[LAK] cubic CsCdCl3 [Pm-3m]: atomic volume = 29.7 Å³ per atom [experiment: volume = 28.12 Å³/atom (diffraction)]
[HSE] RbBrF2 [P6_3/mmc, hexagonal]: atomic volume = 28.0 Å³ per atom
[HSE] CaCoS2O8 [C2/m]: atomic volume = 12.6 Å³ per atom
[GGA-PBEsol] KGaPo2 [I4/mcm, tetragonal]: atomic volume = 33.2 Å³ per atom
[HSE12s+SOC] Sn2Ge3Si3 [Pm]: atomic volume = 24.3 Å³ per atom
[DFT-LDA] Cs2HgGeSe4 [I-4]: atomic volume = 31.9 Å³ per atom
[r²SCAN] HgZn3S3Se [R3m]: atomic volume = 21.8 Å³ per atom
[PET-MAD-S 1.6 (machine-learned potential)] InGa3As2P2 [Amm2, orthorhombic]: atomic volume = 22.9 Å³ per atom